Within MACE-MPA-0 (machine-learned potential), La5SbP4 (Immm) (remark: without LO-TO splitting) is found to have a highest zone-center phonon of 249 cm⁻¹.
In experiments on unstrained HgSe (F-43m), the highest zone-centre phonon is 133 cm⁻¹ (90 K, Raman scattering). Within Stillinger-Weber (force field), zincblende HgSe ((110) in-plane biaxial strain of +2%) (remark: without LO-TO splitting) is found to have a highest zone-center phonon of 213 cm⁻¹.
MnAg₂AuS₄ (I-42m) ((001) in-plane biaxial strain of -0.5%) was studied in MACE-MPA-0 (machine-learned potential) (remark: without LO-TO splitting), where its highest zone-center phonon equals 347 cm⁻¹.
Within PET-OMat-S (machine-learned potential), AlNi2Cu3 (P6/mmm) (remark: without LO-TO splitting) is found to have a highest zone-center phonon of 406 cm⁻¹.
half-Heusler ScAuSn (F-43m) (at 1.5 GPa) was studied in DFT-PBEsol (remark: without LO-TO splitting), where its highest zone-center phonon equals 214 cm⁻¹.
Within DFT (r2SCAN), AcAgOSe (P4/nmm) (remark: without LO-TO splitting) is found to have a highest zone-center phonon of 425 cm⁻¹.
As measured, ZrSiO4 (zircon, tetragonal, I41/amd) has a highest zone-centre phonon of 1008 cm⁻¹ (Raman spectroscopy). Within rigid-ion Morse (force field), ZrSiO₄ (P6₃mc) (remark: without LO-TO splitting) is found to have a highest zone-center phonon of 1074 cm⁻¹.
NaY₂AgSe₄ (P2/m) was studied in DFT (r2SCAN) (remark: without LO-TO splitting), where its highest zone-center phonon equals 218 cm⁻¹.
Within DFT (r2SCAN), Ag₂HgSnS₂Se₂ (Fmm2) (remark: without LO-TO splitting) is found to have a highest zone-center phonon of 315 cm⁻¹.
LaSc₂NC₂ (P-3m1) (same cell size and shape as LaSc₂NO₂) was studied in DFT-PBEsol (remark: without LO-TO splitting), where its highest zone-center phonon equals 558 cm⁻¹.
Within HISS, C40 VSi₂ (P6₂22) (remark: without LO-TO splitting) is found to have a highest zone-center phonon of 471 cm⁻¹.
Within rVV10, ordered MoS₀.₅Te₁.₅ (P-3m1) ((0001) in-plane biaxial strain of -2%) (remark: without LO-TO splitting) is found to have a highest zone-center phonon of 384 cm⁻¹.